Calculated properties

HfGe3Se6S2, sheet / GGA-PBEsol / vacuum work function: 5.84 eV
Ge₉Si (space group R3m) / GGA-PBEsol / volume: 23.4 Å³/atom
YCoPb₅ (space group P4/mmm) / GGA-PBEsol / mean density of states in a window of roughly ±0.2 eV centred on EF: 0.631 states/eV per atom / spin polarisation near the Fermi level: -28.81 % / maximum site-projected spin moment: 1.058 μ_B
AuSi₂N₃ (space group Cmc2₁), (100)-plane biaxial strain: -1.2% / PET-OMat-S+D3(BJ) (machine-learned potential) / volume: 10.9 Å³/atom
Hg₂STe (space group P4̄m2), uniaxially strained by +1.5% along [001] / GGA-PBEsol / volume: 29.9 Å³/atom
Sc2GaAlO6 (space group P-6m2) / SevenNet-l3i5 (machine-learned potential) / volume: 11.0 Å³/atom
WCrO6 (space group P4212) / GGA-PBEsol / mass density: 5.242 g/cm³ / ⟨dNN⟩: 1.749 angstrom / lattice parameter along the a axis: 5.006 angstrom / unit-cell edge length c: 8.388 angstrom / ⟨d⟩ from the Cr site to its 5 NNs: 1.760 angstrom
Hf₂ZrGeO₈ (space group P4̄m2) / GGA-PBE / calculated electronic band gap: 1.06 eV
InCrV2O8 (space group C2/m), -3% biaxial strain in the (001) plane, other dimensions held / GGA-PBE / calculated electronic band gap: 1.24 eV
W₃MoFe₈ (space group P3m1), (101̄0)-plane biaxial strain: -2% / SevenNet-0 (machine-learned potential) / volume: 11.9 Å³/atom
sphalerite (zinc sulfide) / LDA (remark: doubtful: it includes the strain energy of another functional's geometry) / energy relative to the P63mc (form 1) phase: -2.15 meV/atom
FeCo₃ (space group Cmmm), uniaxially strained by +2.25% along [001] / GGA-PBEsol / mean density of states in a window of roughly ±0.2 eV centred on EF: 1.077 states/eV per atom / mean Fermi speed: 2.917 10⁵ m/s / spin polarisation near the Fermi level: -61.12 % / maximum site-projected spin moment: 2.467 μ_B / ΔE vs. the undeformed cell: 3.945 meV/atom / uniaxial stress σ (positive in tension): 5.165 GPa
MoRu (space group P4/mmm), on the lattice of NbRu / revPBE+SOC / mean density of states in a window of roughly ±0.2 eV centred on EF: 1.684 states/eV per atom / mean Fermi speed: 3.767 10⁵ m/s
SnGeO3 (space group C2/c) / MACE-MPA-0 (machine-learned potential) / E_f: -1.62 eV per atom
silver niobate (space group Fd3̄m) / r²SCAN / volume: 14.1 Å³/atom; vs expt.: AgNbO3 (Pbcm): volume = 12.15 Å³/atom (292 K, diffraction)
HfGeSi₂O₈ (space group Imm2), at a pressure of 5 GPa / GGA-PBEsol / volume: 9.4 Å³/atom
Zn2Mn3SbO8 (space group P63mc) / PBE+U / lattice parameter along the a axis: 6.116 angstrom / unit-cell edge length c: 10.30 angstrom
CuSnO₂ (space group P4mm), uniaxially strained by -1% along [100] / PW91 / mean density of states in a window of roughly ±0.2 eV centred on EF: 0.411 states/eV per atom / mean Fermi speed: 3.518 10⁵ m/s
Cs₂LiLuCl₆ (space group R3̄m) / LDA / volume: 25.9 Å³/atom
Cs₂HgSe (space group Fm3̄m) / GGA-PBEsol / lattice parameter along the a axis: 8.457 angstrom / mass density: 5.989 g/cm³ / ⟨dNN⟩: 3.662 angstrom
Hf₅NbN₆ (space group C2/m), uniaxially strained by -2% along [100] / GGA-PBEsol / volume: 11.1 Å³/atom
rubidium cadmium fluoride (space group Pm3̄m) / HSE06@PBE / calculated electronic band gap: 5.08 eV
rock-salt zirconium monoarsenide / GGA-PBEsol / elastic stiffness constant C44: 36.51 GPa
rock-salt SrO (space group Fm-3m), at 5 GPa / r²SCAN / volume: 16.5 Å³/atom; vs expt.: SrO (Fm-3m) at ambient pressure: volume = 17.18 Å³/atom (diffraction)